DFT results

Calculations on rhombohedral MnCoTi₂O₆ (R3, rhombohedral) with GGA-PBE yield a net moment of 0.20 μB per atom.
With PET-OMat-S (machine-learned potential), we obtain for cubic MgHfAgTl (F4̄3m, cubic) a bulk modulus of 75 GPa.
In the lab, CdS (phase not stated) shows a band gap of 2.4 eV (bulk crystal). With B3LYP, we obtain for rock-salt CdS (Fm3̄m, cubic) a calculated band gap of 1.49 eV.
With mBJ, we obtain for cubic Mg₃Y₂As₄ (P4̄3m, cubic) (+1.5% (001) biaxial strain, out-of-plane dimension fixed) a calculated band gap of 1.83 eV.
With optB88-vdW, we obtain for monoclinic Pt₃S₂Se₄ (C2/m, monoclinic) (remark: doubtful: it relaxed to a cell whose proportions differ from the given one's by over 8%) a volume of 21.1 Å³ per atom.
Calculations on TiCo (Pm-3m) (-3% biaxial strain in the (001) plane) with GGA-PBEsol (remark: not the ground state) yield a lowest optical phonon at the zone centre (negative if imaginary) of 231.4 cm⁻¹.
With GGA-PBE, we obtain for rhombohedral Al₄C₃ a calculated smallest direct gap of 2.000 eV.
With PET-OMat-S (machine-learned potential), we obtain for monoclinic Ti₂TaCo₃ (Cm, monoclinic) (remark: without LO-TO splitting) a top optical phonon of 315 cm⁻¹.
When WSSe (alloy, P63/mmc) is measured, the optical gap is 1.77 eV (1 layer, micro-photoluminescence peak). Calculations on 2H-WSSe with PBE+D3(BJ) yield a calculated smallest direct gap of 1.719 eV.
With GGA-PBE, we obtain for SiSn (P3m1) (-1.5% biaxial strain in the (0001) plane) a density of states within about 0.2 eV of the Fermi level of 0.188 states/eV per atom, an energy relative to the unstrained cell of 3.599 meV/atom and a mean in-plane stress, positive in tension of -1.515 GPa.
With GLLB-SC, we obtain for orthorhombic SnGeSi₄ (C222₁, orthorhombic) a mean electron mass of 0.28 electron masses.
With revTPSS, we obtain for tetragonal InNbO₄ (P4̄m2, tetragonal) a calculated band gap of 2.07 eV.